Calculations on rhombohedral Ti₂InN (R-3m, No. 166) with r2SCAN, from the Fermi surface yield an average Drude plasma frequency of 3.37 eV.

With r2SCAN, from the Fermi surface, we obtain for tetragonal Cu₆AgZn₆ (I4/mmm, No. 139) an average Drude plasma frequency of 8.53 eV.

Calculations on Sm12Ni27Sb20 (P-6) with r2SCAN+rVV10, from the Fermi surface yield an average Drude plasma frequency of 2.02 eV.

With r2SCAN+rVV10, from the Fermi surface, we obtain for trigonal Bi₃Te (P-3m1, No. 164) an average Drude plasma frequency of 3.66 eV.

Calculations on tetragonal BiSb (bismuth antimonide) (I4mm, No. 107) with r2SCAN+rVV10, from the Fermi surface yield an average Drude plasma frequency of 1.68 eV.

Calculations on Au2Al3 (P-3m1) with r2SCAN+rVV10, from the Fermi surface yield an average Drude plasma frequency of 6.71 eV.

With r2SCAN, from the Fermi surface, we obtain for CaCu4P2 (P42/mnm) an average Drude plasma frequency of 3.03 eV.

Calculations on cubic KBa₃Ta₄O₁₂ (Im-3m, No. 229) with r2SCAN, from the Fermi surface yield an average Drude plasma frequency of 4.31 eV.

With r2SCAN, from the Fermi surface, we obtain for tetragonal Ta₂NbB₂ (P4/mbm, No. 127) an average Drude plasma frequency of 4.70 eV.

Calculations on VCoSb (F-43m) with r2SCAN, from the Fermi surface yield an average Drude plasma frequency of 1.90 eV.

Calculations on orthorhombic AlB₂ (aluminum diboride) (Cmcm, No. 63) with r2SCAN, from the Fermi surface yield an average Drude plasma frequency of 6.50 eV.

Calculations on TiCuGe (Pnma) with r2SCAN+rVV10, from the Fermi surface yield an average Drude plasma frequency of 2.56 eV.

With r2SCAN+D4, from the Fermi surface, we obtain for tetragonal HfBi (P4/nmm, No. 129) an average Drude plasma frequency of 4.41 eV.

Calculations on Cu2Si (P63/mmc) with r2SCAN, from the Fermi surface yield an average Drude plasma frequency of 6.37 eV.

Calculations on hexagonal TaS₂ (tantalum disulfide) (P6₃/mmc, No. 194) with r2SCAN, from the Fermi surface yield an average Drude plasma frequency of 2.11 eV. In the lab, it shows a plasma energy of 2.98 eV (single crystal, in the basal plane, in-plane reflectivity).

With r2SCAN+rVV10, from the Fermi surface, we obtain for tetragonal KTiAs (P4/nmm, No. 129) an average Drude plasma frequency of 0.90 eV.

Calculations on tetragonal Y₂Mg₂Ru (I4/mmm, No. 139) with r2SCAN+rVV10, from the Fermi surface yield an average Drude plasma frequency of 4.46 eV.

Calculations on rhombohedral Cu₄S₅ (R3m, No. 160) with r2SCAN+rVV10, from the Fermi surface yield an average Drude plasma frequency of 3.45 eV.

With r2SCAN+rVV10, from the Fermi surface, we obtain for monoclinic ordered Zr₀.₅Ti₀.₅Te₂ (P2/m, No. 10) an average Drude plasma frequency of 2.23 eV.

With r2SCAN, from the Fermi surface, we obtain for trigonal Mg₂TiNi₂ (P-3m1, No. 164) an average Drude plasma frequency of 4.53 eV.

Calculations on cubic CdHf₃N₄ (Pm-3m, No. 221) with r2SCAN, from the Fermi surface yield an average Drude plasma frequency of 6.37 eV.

With r2SCAN, from the Fermi surface, we obtain for monoclinic Sn₂OF₅ (C2, No. 5) an average Drude plasma frequency of 3.37 eV.

With r2SCAN, from the Fermi surface, we obtain for orthorhombic In₃S₄ (Cmmm, No. 65) an average Drude plasma frequency of 4.13 eV.

Calculations on rhombohedral YTiN₂ (R-3m, No. 166) with r2SCAN, from the Fermi surface yield an average Drude plasma frequency of 5.30 eV.